DFT results

When CoCu5 in P2/m, monoclinic is calculated with HSE12s, the magnetic moment per atom is 0.3 μ_B/atom.

We ran HSE06 hybrid DFT on Ti2Mo5Co in Pmmm, orthorhombic (+1% [100] uniaxial strain) and found that its magnetic moment per atom is 0.2 μ_B/atom.

When Fe5Al3 in Im-3m, cubic ((001) biaxial strain, ε = +1%) is calculated with r2SCAN meta-GGA, the magnetic moment per atom is 1.5 μ_B/atom.

When MnNi3Cu3 in I4mm, tetragonal is calculated with r2SCAN meta-GGA, the magnetic moment per atom is 0.8 μ_B/atom.

We ran vdW-DF-C09 on Y2Fe3RuGe4 in C222, orthorhombic and found that its magnetic moment per atom is 0.2 μ_B/atom.

We ran DFT (PBEsol) on Sr8Ir4Fe3Co in R3m, rhombohedral (using the Sr8Ir4CoPt3 cell parameters) and found that its magnetic moment per atom is 0.6 μ_B/atom.

We ran HSEsol on Cr3Co in Pm-3n and found that its magnetic moment per atom is 0.7 μ_B/atom.

When Ni2Pt in P-3m1, trigonal is calculated with WC, the magnetic moment per atom is 0.5 μ_B/atom.

When NpP in Pm-3m is calculated with r2SCAN meta-GGA, the magnetic moment per atom is 2.0 μ_B/atom.

When Re3Pt12Co in P4/mmm, tetragonal is calculated with r2SCAN meta-GGA, the magnetic moment per atom is 0.5 μ_B/atom.

We ran r2SCAN meta-GGA on FeO2Br in C2/m, monoclinic (using the FeO2I cell parameters) and found that its magnetic moment per atom is 0.0 μ_B/atom.

We ran DFT (PBEsol) on AgNi2AsO6 in R3, rhombohedral (spin-polarized, FM) and found that its magnetic moment per atom is 0.2 μ_B/atom.

When Hf2Ti2Cr3N7 in R3m, rhombohedral (pressurized to 3 GPa) is calculated with r2SCAN meta-GGA (remark: doubtful), the magnetic moment per atom is 0.4 μ_B/atom.

We ran r2SCAN+D3(BJ) on TiNb3S4Se4 in P3m1, trigonal (pressurized to 6 GPa) (remark: doubtful) and found that its magnetic moment per atom is 0.2 μ_B/atom.

When C16Co2F24Se8 in P-1 (on the lattice of C16Co2F24S8) is calculated with HSE06 hybrid DFT (remark: doubtful: the run may have ended in a false, metastable or unconverged electronic or spin state), the magnetic moment per atom is 0.0 μ_B/atom.

When SrNi2O6 in P-31m, trigonal (using the SrPt2O6 cell parameters) is calculated with HSE06 hybrid DFT, the magnetic moment per atom is 0.2 μ_B/atom.

We ran HSE06 hybrid DFT on MnPd2Al4 in R-3m, rhombohedral (AFM, alternating (10-10) planes) and found that its magnetic moment per atom is 0.0 μ_B/atom.

When Ba3NiO4 in R-3c (+1% uniaxial strain along [0001]) is calculated with HSE06 hybrid DFT, the magnetic moment per atom is 0.2 μ_B/atom.

When Fe2Rh5Pt in I4/mmm is calculated with DFT (PBEsol), the magnetic moment per atom is 0.9 μ_B/atom.

When Rh2MnIn in P4/mmm, tetragonal is calculated with DFT (PBEsol), the magnetic moment per atom is 1.1 μ_B/atom.

When FePbGe in P4/mbm, tetragonal is calculated with r2SCAN meta-GGA, the magnetic moment per atom is 0.8 μ_B/atom.

We ran HSE06 hybrid DFT on USbTe in P4/nmm, tetragonal and found that its magnetic moment per atom is 0.9 μ_B/atom. In the lab, it shows a saturation moment per atom of 0.64 μB (5 K, spontaneous moment from easy-axis magnetisation).

When LaCoSb2 in P4/nmm, tetragonal is calculated with mBEEF, the magnetic moment per atom is 0.3 μ_B/atom.

When CoAu2SnIn in P3m1, trigonal is calculated with OFR2, the magnetic moment per atom is 0.2 μ_B/atom.

We ran HSE06 hybrid DFT on FeCo3Si2 in C2/m, monoclinic (pressurized to 10 GPa) and found that its magnetic moment per atom is 1.2 μ_B/atom.

When FeCoAs in P-62m is calculated with rSCAN, the magnetic moment per atom is 1.0 μ_B/atom.

We ran OFR2 on USb2 in P4/nmm (remark: not the ground state) and found that its magnetic moment per atom is 0.6 μ_B/atom.

We ran DFT (PBEsol) on gadolinium ditelluride in P4/nmm, tetragonal (+2% [001] uniaxial strain) and found that its magnetic moment per atom is 2.3 μ_B/atom.

When Pt2PdFe9 in P4/mmm, tetragonal is calculated with DFT (PBEsol), the magnetic moment per atom is 2.1 μ_B/atom.

When TaIrCo6 in P4/mmm, tetragonal is calculated with DFT-LDA (remark: doubtful: the smearing may have much effect on the result), the magnetic moment per atom is 0.3 μ_B/atom.

When Co5Cu in P2/m, monoclinic ((010) biaxial strain, ε = +3%) is calculated with TPSS, the magnetic moment per atom is 1.4 μ_B/atom.

When Co5Pd3 in R3m, rhombohedral (spin-polarized, FM) is calculated with DFT (PBEsol), the magnetic moment per atom is 1.2 μ_B/atom.